Computed values

## IrCu (space group R-3m)
DFT (r2SCAN) results
electronic DOS in a window of about ±0.2 eV centered on the Fermi energy: 1.119 states/eV per atom
mean carrier speed at the Fermi energy: 3.888 10⁵ m/s
free-carrier plasma energy averaged over all directions: 7.132 eV
ab-plane unscreened plasma frequency: 7.740 eV
unscreened plasma frequency along c: 5.725 eV
⟨ρλ⟩ (orientational average): 5.371 10⁻¹⁶ Ω m²

## Sn₂HfSiO₆ (space group #146), -1% biaxial strain in the (0001) plane
GW (G₀W₀@HSE06) results
calculated bandgap: 3.5 eV

## K₂TlCl₃ (space group #71), +1.5% biaxial strain in the (100) plane, other dimensions held
DSH results
calculated min. direct gap: 6.704 eV

## TiSn2Se6 (space group C2/m), -3.6% uniaxial strain along [010]
rVV10 results
frequency of the lowest Γ-point optical mode (negative values denote imaginary frequencies): 28.90 cm⁻¹

## W₈Hg (space group #139), +3.6% uniaxial strain along [001]
DFT-LDA results
average volume per atom: 16 Å^3/atom

## LiC₂HO₂ (space group #2), -1.5% uniaxial strain along [100]
DFT (r2SCAN) results
remark: without LO-TO splitting
highest-frequency Γ mode without LO–TO splitting: 3180 cm⁻¹

## HfTiCN (space group #187)
PET-MAD-S 1.6 (machine-learned potential) results
remark: without LO-TO splitting
highest-frequency Γ mode without LO–TO splitting: 711 cm⁻¹

## Ag₂CdI₄ (silver cadmium iodide) (space group #121), +2.4% biaxial strain in the (100) plane
hybrid DFT (HSE06) results
remark: without LO-TO splitting
highest-frequency Γ mode without LO–TO splitting: 137 cm⁻¹

## Ta₂WMoSe₈ (space group #156)
v2-sregTM results
electronic DOS in a window of about ±0.4 eV centered on the Fermi energy: 0.349 states/eV per atom

## Co2TiAl (space group P4/mmm)
RPA@PBEsol results
remark: doubtful: it includes the strain energy of another functional's geometry
heat of formation: -0.5 eV/atom
measured: Co2TiAl (Fm-3m): formation enthalpy -220 kJ/mol (powder, 298 K, high-temperature direct synthesis calorimetry)

## Mg2Ge2AsP3 (space group C2)
DFT (PBEsol) results
reciprocal of the direction-averaged inverse hole effective mass: 0.242 mₑ
VRH shear modulus G: 28.84 GPa
E_VRH: 75.48 GPa
maximum zone-centre vibrational frequency of the computational cell: 376.2 cm⁻¹
energy relative to the composition-weighted average of MgGeP₂ and MgGeAs₂ in their I-42d forms: 2.109 meV/atom
Poisson's ratio ν_H in the Hill approximation: 0.308

## TlPN2 (space group Fd-3m)
PET-MAD-S 1.6 (machine-learned potential) results
heat of formation: -0.2 eV/atom

## Hf₄PdCu (space group #123)
SevenNet-0 (machine-learned potential) results
heat of formation: -0.3 eV/atom

## Hf3W2 (space group R-3m)
RPA@r²SCAN results
heat of formation: 0.1 eV/atom

## C2Cl4S2 (space group P21/c)
mBEEF results
calculated bandgap: 3.4 eV

## AlBAs₂ (space group #115), +0.5% biaxial strain in the (001) plane
RS-DDH results
calculated min. direct gap: 1.267 eV

## Ru₄Ni₃PdP₄ (space group #215)
DFT (PBEsol) results
speed of sound (shear waves, polycrystal): 3.333 km s⁻¹
θ_D from the mean sound velocity: 472.9 K

## AuMg₅ (space group #189)
PET-OMat-S (machine-learned potential) results
frequency of the lowest Γ-point optical mode (negative values denote imaginary frequencies): 74.90 cm⁻¹

## YPtZnAl₂ (space group #107)
N12 results
average volume per atom: 18 Å^3/atom

## Rb₄SSe (space group #123)
DFT (PBEsol) results
heat of formation: -1.0 eV/atom

## LiVTe₂ (space group #194), +1% biaxial strain in the (0001) plane
DFT-LDA results
calculated bandgap: 0.3 eV

## BaIrNiCu (space group #160), -0.8% biaxial strain in the (0001) plane
mBEEF results
remark: doubtful
mean carrier speed at the Fermi energy: 2.884 10⁵ m/s

## Sn₅Ge₂Si₃ (space group #44), -2.4% biaxial strain in the (100) plane
DFT (r2SCAN) results
calculated bandgap: 0.0 eV

## LiTaOsSi (space group #216)
PET-OMat-S+D3(BJ) (machine-learned potential) results
heat of formation: -0.5 eV/atom